First-principles data

PET-OMat-S (machine-learned potential) gives trigonal HfNiCuAl (P-3m1) a V/N of 14.8 Å³/atom.
rev-vdW-DF2 gives rhombohedral VSe2 (R3m) a V/N of 19.6 Å³/atom.
PET-MAD-S 1.6 (machine-learned potential) predicts that GaN has a V/N of 11.4 Å³/atom. Measurements on it find a volume of 11.52 Å³/atom (diffraction).
SevenNet-0 (machine-learned potential) gives monoclinic ZnRuPt3 (P2/c) (superlattice, 2/2 stacking) a V/N of 15.1 Å³/atom.
vdW-DF-C09 gives hcp Ta (P63/mmc) a V/N of 18.2 Å³/atom. When Ta (P-421m) is measured, the volume is 18.44 Å³/atom (295 K, diffraction).
MS-B86bl gives trigonal FrKAgAuTe2 (P-3m1) (superlattice, 2/2 stacking) a V/N of 36.2 Å³/atom.
DFT-PBEsol gives SrLaCuSTe2 (Cmcm) a V/N of 27.0 Å³/atom.
DFT (r2SCAN) predicts that tetragonal Zr4CuAs (P4/mcc) has a V/N of 19.5 Å³/atom.
r2SCAN+SOC gives rhombohedral MgHf2C (R-3m) a V/N of 18.0 Å³/atom.
DFT (r2SCAN) gives tetragonal AgCu2InBi2 (P-4m2) a V/N of 22.2 Å³/atom.
SevenNet-0 (machine-learned potential) gives trigonal SrCaAu2Bi2 (P3m1) (superlattice, 2/2 stacking) a V/N of 29.1 Å³/atom.
PET-OMat-S (machine-learned potential) gives tetragonal MoWIrCo (P4/mmm) (superlattice, 1/1 stacking) a V/N of 14.1 Å³/atom.
DFT-PBEsol gives rhombohedral Sc2GeTe (R-3m) a V/N of 22.5 Å³/atom.
hybrid DFT (HSE06) gives BaLaNO (R3m) a V/N of 19.7 Å³/atom.
DFT-PBEsol gives cubic Hf2MnIr (Fm-3m) a V/N of 16.0 Å³/atom.
EAM (force field) gives orthorhombic TaNi2Pd (Pmmn) a V/N of 13.4 Å³/atom.
rMS-RPBEl predicts that orthorhombic BaPdRuSiGe (C222) (superlattice, 1/1 stacking) has a V/N of 21.3 Å³/atom.
MACE-MPA-0 (machine-learned potential) gives orthorhombic Pd2B (Pnnm) a V/N of 13.1 Å³/atom. Experimentally, it has a volume of 12.47 Å³/atom (diffraction).
PET-OMAD-S (machine-learned potential) predicts that hexagonal Hf2Zr2C2SeS (P-6m2) (superlattice, 3/3 stacking) has a V/N of 15.2 Å³/atom.
DFT-PBEsol gives tetragonal ordered Al0.5Ga0.5Te (P4/mmm) (superlattice, 1/1 stacking) a V/N of 24.3 Å³/atom.
PET-OMAD-S (machine-learned potential) predicts that cubic W3Au (Pm-3n) has a V/N of 15.8 Å³/atom.
hybrid DFT (HSE06) predicts that monoclinic Ti2Rh (C2/m) has a V/N of 15.5 Å³/atom.
vdW-DF3-opt2 predicts that cubic Pd2AgSn (Fm-3m) has a V/N of 16.6 Å³/atom.
DFT (r2SCAN) gives Cs3CuAgI (Pmma) (2 + 2 superlattice) a V/N of 45.0 Å³/atom.